Computed values

* PdIn (space group P213): the RPA on formation and cohesion (on PBEsol's orbitals) (remark: from fcc In) ACFDT-RPA formation energy -0.60 eV per atom [lab value: PdIn (Pm-3m): formation enthalpy -122.8 kJ/mol (powder, 320 K, liquid-tin solution calorimetry)]